Computed values

TiSiC2 in #156, uniaxial ε_[1-100] = +4.5%, ε_⊥ = 0 / GGA-PBE / theoretical E_g^dir 1.173 eV
WC-type MoN, +2.4% biaxial strain parallel to (0001) / r²SCAN (remark: without LO-TO splitting) / highest optical phonon frequency at Γ 480 cm⁻¹
CuCl2 in #123 / GFN1-xTB (tight binding) / theoretical E_gap 0.0 eV
Ru5Cu2Al7 in #123, +2.4% biaxial strain parallel to (001) / GGA-PBEsol / mean atomic volume 14 Å³ per atom
FeCuGaAl in #99, at 8 GPa / PW91 / density of electronic states g(E) within roughly 0.2 eV on either side of the Fermi level 0.427 states/eV per atom / average Fermi velocity 4.475 10⁵ m/s
marcasite-type FeP2 in Pnnm, +4.5% biaxial strain in the (001) plane / GGA-PBEsol / mean atomic volume 13 Å³ per atom
InGaO3 in R3c, -1.5% biaxial strain in the (11-20) plane / PW91 / mean atomic volume 11 Å³ per atom; vs measured: unstrained InGaO3 (P63/mmc): volume = 11.42 Å³/atom (diffraction)
ZrGeO4 in #65 / GGA-PBE / compression modulus 198 GPa; vs measured: ZrGeO4 (I41/a): bulk modulus = 238 GPa
TiSn2Si3O12 in #3 / PBE0+D3(BJ) / theoretical E_g^dir 6.065 eV
In3Al in #123 / GGA-PBE / lattice parameter a 3.316 Å / c 9.044 Å / volumetric mass density 6.201 g/cm3 / mean nearest-neighbour (NN) spacing 3.166 Å
CdZn3O4 in Pm, -3% biaxial strain in the (001) plane / GGA-PBE / mean atomic volume 13 Å³ per atom
ScInN2 in Pmmn / PET-MAD-S 1.6 (machine-learned potential) / mean atomic volume 12 Å³ per atom